DFT results

[r2SCAN] M'-YTaO4 in P2/c: formation energy = -3.57 eV per atom; vs lab value: formation enthalpy -2067 kJ/mol (M' monoclinic, powder, 298 K, oxide melt solution calorimetry with literature oxide enthalpies)
[r2SCAN] HoNiSb₂ in P4/nmm, No. 129: formation energy = -0.73 eV per atom
[r2SCAN] DyAlO₃ in Imma, No. 74: formation energy = -3.65 eV per atom; vs lab value: DyAlO3 (perovskite, Pnma): formation enthalpy -1794.6 kJ/mol, or -3.72 eV/atom (298 K)
[r2SCAN+rVV10] PtAu in R-3m: formation energy = 0.02 eV per atom
[r2SCAN] Ce₂CoGe in Amm2, No. 38: formation energy = -0.47 eV per atom
[HSE06+D3] Tl₂ZnSe₂ in P-4m2, No. 115: formation energy = -0.48 eV per atom
[PBEsol] Sr2MgGe2O7 in P-421m: formation energy = -2.45 eV per atom
[r2SCAN+rVV10] Pb₆HBr₁₃ in C2/m, No. 12: formation energy = -0.96 eV per atom
[r2SCAN] 2H-SiC: formation energy = -0.29 eV per atom; vs lab value: SiC (phase not stated): formation enthalpy -66.2 kJ/mol, or -0.343 eV/atom (298 K)
[r2SCAN] LaIrP in P2₁3, No. 198: formation energy = -1.36 eV per atom
[r2SCAN] NdNiC₂ in Amm2, No. 38: formation energy = -0.36 eV per atom
[PBE] Ba₇Al₁₀ in R-3m, No. 166: formation energy = -0.25 eV per atom